Calculated properties

* V2O3 [C2/c]: r²SCANh r2SCANh band gap 1.43 eV, minimum direct gap minus fundamental gap from r2SCANh 0.10 eV; vs measured: band gap = 0.75 eV (monoclinic, antiferromagnetic insulator, single crystal, optical conductivity)
* tetragonal Ba₃FeO₇Sb [#107]: r²SCANh r2SCANh band gap 2.24 eV, minimum direct gap minus fundamental gap from r2SCANh 0.53 eV